First-principles data

With optB88-vdW, we obtain for MoSn2S6 in C2/m a theoretical electronic band gap of 0.00 eV. Calculations on ordered LiTa0.5Nb0.5O3 in R-3 (uniaxial [1-100] strain of +1.5%, laterally clamped) with DFT-PBE yield a theoretical electronic band gap of 2.74 eV. With r2SCAN+D4, we obtain for spinel CdIn2O4 in Fd-3m a theoretical electronic band gap of 1.42 eV. With DFT-PBEsol, we obtain for ordered Sn0.2Si0.8 in R3m (-2.4% isotropic strain within the (0001) plane) a theoretical electronic band gap of 0.00 eV. With DFT-PBEsol, we obtain for HfTa2Nb2N5 in I4mm (+1.5% isotropic strain within the (001) plane) a theoretical electronic band gap of 0.00 eV. Calculations on W2IrAg in Pmm2 (pressure: 12 GPa) with optB86b-vdW yield a theoretical electronic band gap of 0.00 eV. Calculations on Li2PtOsO6 in R-3 (-1% isotropic strain within the (0001) plane) with revTPSS yield a theoretical electronic band gap of 0.00 eV. Calculations on Re2MoO9 in P4/mmm (+3% isotropic strain within the (110) plane) with DFT (LDA) yield a theoretical electronic band gap of 0.00 eV. Calculations on ordered Ga0.5Al0.5As in Cm with revPBE+D3 yield a theoretical electronic band gap of 1.06 eV. With HSE06@PBE, we obtain for a sheet of MoSTe (uniaxial ε = +2% along the shortest lattice translation) a theoretical electronic band gap of 1.39 eV. Calculations on hexagonal boron nitride with WC yield a theoretical electronic band gap of 3.45 eV. When it is measured, the band gap is 6.1 eV (h-BN). With DFT-PBE, we obtain for PtNi3SiGe3 in Pm (+1.6% biaxial strain in the (001) plane, other dimensions held) a theoretical electronic band gap of 0.00 eV. With HSE06@PBE, we obtain for ordered Mg0.5Zn0.5Te in P3m1 (+4.5% isotropic strain within the (11-20) plane) a theoretical electronic band gap of 1.68 eV. Calculations on La2AgZn in P4/mmm with DFT-PBE yield a theoretical electronic band gap of 0.00 eV. With HSEsol, we obtain for rock-salt zinc telluride a theoretical electronic band gap of 0.00 eV. In the lab, ZnTe (sphalerite, F-43m) shows a band gap of 2.2 eV. With DFT (LDA), we obtain for ordered In0.5Al0.5P0.5Sb0.5 in Pmm2 (under uniaxial strain of -3% in the [001] direction) a theoretical electronic band gap of 0.36 eV. Calculations on ordered Si0.5Ge0.5 in Cm (+0.8% isotropic strain within the (001) plane) with DFT-PBE yield a theoretical electronic band gap of 0.48 eV. In the lab, Si0.5Ge0.5 (alloy, amorphous) shows an optical gap of 1.45 eV (film, hydrogenated a-Si,Ge:H, about 50 at.% Ge, glow discharge, Tauc plot). With r2SCAN+SOC, we obtain for WSSe in P-3m1 a theoretical electronic band gap of 0.79 eV. In the lab, WSSe (P3m1) shows an optical gap of 1.9 eV (film, 1 layer, 0 K, photoluminescence). Calculations on GaBP2 in P3m1 (-1% uniaxial strain along [0001]) with SCAN yield a theoretical electronic band gap of 0.65 eV. Calculations on ordered Sn0.5Si0.5O2 in Cmmm with PBE+D3(BJ) yield a theoretical electronic band gap of 1.70 eV. Calculations on ordered Mg0.5Hg0.5Cl2 in P-4m2 with r2SCAN+D3(BJ) yield a theoretical electronic band gap of 2.85 eV. Calculations on cubic indium(III) nitride (pressure: 3 GPa) with DFT (LDA) yield a theoretical electronic band gap of 0.00 eV. Measurements on InN (zincblende, F-43m) at ambient pressure find a band gap of 0.61 eV (direct). With PBEsol+D3(BJ), we obtain for Ga4SbP3As2 in Cm (+1% biaxial strain in the (001) plane) (remark: doubtful: the gap is so narrow that the bands may be crossed or inverted) a theoretical electronic band gap of 0.14 eV. Calculations on indium(III) antimonide-I (under uniaxial strain of -2% in the [001] direction) with HSE03 (remark: doubtful: the step to a band edge, which was taken from another method's bands, may not hold here) yield a theoretical electronic band gap of 0.00 eV. Experimentally, unstrained InSb (F-43m) has a band gap of 0.16 eV.